r2SCAN predicts that cubic rhenium trioxide (+0.5% strain applied along the [111] axis) has an average volume per atom of 13.2 Å³/atom. In the lab, unstrained ReO3 (Pm-3m) shows a volume of 13.02 Å³/atom (diffraction). PBEsol gives WAlO₄ (C2/m) an average volume per atom of 9.9 Å³/atom. In the lab, it shows a volume of 9.78 Å³/atom (diffraction). HLE16 predicts that YInSe₃ (R3m) has a calculated band-gap energy of 1.13 eV. vdW-DF3-opt1 gives MgNb₂B₆ (P6/mmm) a D(E) averaged from about 0.2 eV below to about 0.2 eV above EF of 0.164 states/eV per atom. PBEsol gives RbInO₂ (R3̄m) an average volume per atom of 15.4 Å³/atom. PBEsol predicts that Be₂PN₃ (Cmc2₁) (external pressure of 10 GPa) has a lowest ω_opt(Γ) (< 0 if imaginary) of 315.9 cm⁻¹, an orientationally averaged electronic relative permittivity εr,∞ of 4.655 and a long-wavelength index of refraction (isotropic average) of 2.158. HSE06 predicts that Cu₂InGaTe₂Se₂ (P1) has a calculated band-gap energy of 1.11 eV. PBEsol gives tin diselenide (SnSe₂) (I4̄2d) (remark: without LO-TO splitting) a top zone-centre optical mode of 238 cm⁻¹. LDA gives cesium magnesium bromide (CsMgBr₃) (P6₃/mmc) an average volume per atom of 29.0 Å³/atom. SevenNet-0 (machine-learned potential) gives Ca2Ag2SeTeF2 (P4mm) a ΔEf of -1.92 eV per atom. r2SCAN0 predicts that MgHg₂ZnTe₄ (P3m1) has a calculated band-gap energy of 1.75 eV. Stillinger-Weber (force field) gives ordered CdS₀.₂₅Te₀.₇₅ (Pmm2) a bulk elastic modulus of 46 GPa. PBEsol predicts that K2HgBr3Cl (Cm) has a ΘD (elastic) of 138.8 K. r2SCAN+D3(BJ) predicts that Cs₂KLa₃Te₆ (C2/m) has an average volume per atom of 41.8 Å³/atom. PBEsol gives AgCaYF₆ (P3) (remark: doubtful) a direction-averaged hole mass mh (harmonic mean) of 6.137 m_e. r2SCAN gives Ba₃In₂O₆ (I4/mmm) (+2% strain applied along the [110] axis) a calculated Eg^dir of 1.813 eV.